First-principles data

Calculations on ZnInVO₄F₂ (Pna2₁) with HSE06 yield a calculated minimum direct band gap of 4.73 eV, a D_calc of 4.82 g/cc and a ΔE vs. competing phases of 16 meV atom⁻¹. With HSE06, we obtain for Al₇O₃(PO₄)₅ (C2) a calculated minimum direct band gap of 6.97 eV. When ZrO2 (monoclinic, P21/c) is measured, the smallest direct gap is 5.3 eV (electron energy loss spectroscopy). Calculations on ZrO₂ (Pbcn) with r²SCAN yield a calculated minimum direct band gap of 4.85 eV. Experiment gives LuVO4 (I41/amd) a band gap of 3.87 eV (luminescence excitation spectra) and a density of 6.266 g/cm³ (zircon-type, single crystal, 296 K, X-ray density, single-crystal X-ray diffraction). With HSE06, we obtain for zircon-type LuVO₄ a calculated minimum direct band gap of 4.59 eV, a D_calc of 6.26 g/cc and a ΔE vs. competing phases of -192 meV atom⁻¹. Calculations on CaV4O9 (P4/n) with r2SCAN+U yield a calculated minimum direct band gap of 2.33 eV. Calculations on Pd₃SnO₈ (Pm) with HSE06 yield a calculated minimum direct band gap of 1.93 eV. Calculations on NH₄GaSiO₄ (Pna2₁) with HSE06 yield a calculated minimum direct band gap of 6.02 eV. Calculations on MgHgSn₂P₄ (I4̄2m) with HSE06 yield a calculated minimum direct band gap of 0.96 eV.